Relaxed structures from a DFT study of GaP (F-43m) with Cd on 3.12% of the Ga sites (7.7×10²⁰ cm⁻³); periodic array of neutral dopants, at the undoped r2SCAN lattice

They can include metastable forms, forms that only their symmetry keeps from distorting, and reference structures, such as a clean host or a free molecule. Many lattices were held, and may come from another functional.

A doped cell (1 Cd, 31 Ga and 32 P atoms), relaxed in r2SCAN on the undoped crystal's lattice:
64
Lattice="10.904 0 0 0 10.904 0 0 0 10.904" pbc="T T T"
Cd 0 0 0
Ga 5.452 0 0
Ga 2.74 2.74 0.016
Ga 0 5.452 0
Ga 5.452 5.452 0
Ga 8.164 8.164 0.016
P 1.437 1.437 1.437
P 6.82 1.362 1.362
P 4.104 4.104 1.367
P 9.542 4.084 1.362
P 1.362 6.82 1.362
P 6.8 6.8 1.367
P 4.084 9.542 1.362
P 9.467 9.467 1.437
Ga 2.74 0.016 2.74
Ga 0.016 2.74 2.74
Ga 5.455 2.724 2.724
Ga 8.18 5.449 2.724
Ga 2.724 5.455 2.724
Ga 5.449 8.18 2.724
Ga 10.888 8.164 2.74
Ga 8.164 10.888 2.74
P 4.104 1.367 4.104
P 9.542 1.362 4.084
P 1.367 4.104 4.104
P 6.816 4.088 4.088
P 4.088 6.816 4.088
P 9.537 6.8 4.104
P 1.362 9.542 4.084
P 6.8 9.537 4.104
Ga 8.18 2.724 5.449
Ga 2.724 8.18 5.449
Ga 0 0 5.452
Ga 5.452 0 5.452
Ga 2.724 2.724 5.455
Ga 0 5.452 5.452
Ga 5.452 5.452 5.452
Ga 8.18 8.18 5.455
P 1.362 1.362 6.82
P 6.8 1.367 6.8
P 4.088 4.088 6.816
P 9.537 4.104 6.8
P 1.367 6.8 6.8
P 6.816 6.816 6.816
P 4.104 9.537 6.8
P 9.542 9.542 6.82
Ga 8.164 0.016 8.164
Ga 5.449 2.724 8.18
Ga 10.888 2.74 8.164
Ga 2.724 5.449 8.18
Ga 8.18 5.455 8.18
Ga 0.016 8.164 8.164
Ga 5.455 8.18 8.18
Ga 2.74 10.888 8.164
P 4.084 1.362 9.542
P 9.467 1.437 9.467
P 1.362 4.084 9.542
P 6.8 4.104 9.537
P 4.104 6.8 9.537
P 9.542 6.82 9.542
P 1.437 9.467 9.467
P 6.82 9.542 9.542
Ga 8.164 2.74 10.888
Ga 2.74 8.164 10.888
